Computed values

With r²SCAN, we obtain for Sr3Pd4Al2 [C2/m, monoclinic] an enthalpy of formation of -0.73 eV/atom.
With r2SCAN+rVV10, we obtain for Ba2YGeTe5 [Cmc2_1, orthorhombic] an atomic volume of 35.7 Å³ per atom.
Calculations on LZP [R-3c, rhombohedral] with r²SCAN yield an atomic volume of 13.8 Å³ per atom. In the lab, LiZr2(PO4)3 (P21/c) shows a volume of 13.55 Å³/atom (diffraction).
With r²SCAN, we obtain for Ba4Mg3Au [P4/mmm, tetragonal] an enthalpy of formation of -0.21 eV/atom.
Calculations on MgPd6Au5 [Immm] with r²SCAN yield a CIELAB lightness of 80, a CIELAB a* of 2, a color parameter b* of 4 and a C*ab of 4.
Calculations on Mg8AuSn2 [Immm] with r²SCAN yield an atomic volume of 21.9 Å³ per atom.
Calculations on C26H32CaN2O14P2 [P-1, triclinic] with HSE yield a theoretical band gap of 3.58 eV.
With r²SCAN, we obtain for Pd7AuAs2 [I4/mmm] a N_4d(EF) of Pd in states/(eV·Pd atom) of 0.39, a N_5d(EF) of Au in states/(eV·Au atom) of 0.22, a N_4s(EF) of As in states/(eV·As atom) of 0.068 and a N_4p(EF) of As in states/(eV·As atom) of 0.59.
Calculations on CdI2-type VI2 [P-3m1] with r2SCAN+U+rVV10 yield a maximum integrated spin magnetization within an atomic sphere of 2.69 μB.
Calculations on YSnTe [P4/nmm, tetragonal] with r2SCAN+rVV10 yield a CIELAB lightness of 66, a CIELAB a* of 17, a color parameter b* of -1 and a C*ab of 17.
Calculations on CuZn2MnS4 [I-42m, tetragonal] with HSE yield a theoretical band gap of 0.00 eV.
Calculations on NaLi2TlCl6 [R3] with r²SCAN yield a ⟨q_Bader⟩(Na) of 0.89 e, a ⟨q_Bader⟩(Li) of 0.92 e, a ⟨q_Bader⟩(Tl) of 1.41 e and a ⟨q_Bader⟩(Cl) of -0.69 e.